Simulation summary

| compound | symmetry | functional | V/N [Å³/atom] | lab value |
|---|---|---|---|---|
| S5W2 | Amm2, #38 | r2SCAN+rVV10 | 20.0 | - |
| Pt4Ge5 | Pnma | DFT-r2SCAN | 17.1 | - |
| HgSe2 | Pa-3 | r2SCAN+rVV10 | 25.4 | - |
| CsInO2 | Pbca, #61 | DFT-r2SCAN | 21.1 | - |
| IrMgRh2YZn | P3m1, #156 | DFT-r2SCAN | 15.9 | - |
| BaFe3NaO6 | Ia-3, #206 | r2SCAN+U | 14.3 | - |
| Cu3VO5 | P21/m | r2SCAN+U | 13.9 | - |
| NV | P6_3/mmc, #194 | DFT-r2SCAN | 10.2 | NV (Fm-3m): volume 8.79 Å³/atom (diffraction) |
| MnRhZrO5 | Cc | r2SCAN+U | 11.2 | - |
| CaVHSiO4 | C2/c | r2SCAN+U | 10.9 | - |
| BeNOSc | P3m1, #156 | DFT-r2SCAN | 9.6 | - |
| Cu4O4V | P-1, #2 | r2SCAN+U | 10.8 | - |
| AgF6KNi | F-43m, #216 | r2SCAN+U | 14.5 | - |
| O2SnTi | Cmc2_1, #36 | r2SCAN+U+rVV10 | 14.9 | - |
| Y2PtP2S | Pm | r2SCAN+rVV10 | 19.6 | - |
| BaI6Ru | P-1, #2 | DFT-r2SCAN | 43.5 | - |